We ran r²SCAN on cubic ScPd2Sb [Fm-3m] and found that its V/N is 17.7 Å3/atom.
We ran HSE06 on cotunnite-type PbBr2 [Pnma] and found that its V/N is 33.1 Å3/atom. Experiment gives it a volume of 30.34 Å³/atom (diffraction).
We ran HSE06 on trigonal MgCd3Se2Te2 [P3m1] and found that its V/N is 31.7 Å3/atom.
When Sc2SbS [Pmmn] is calculated with PET-OMAD-S (machine-learned potential), the V/N is 21.1 Å3/atom.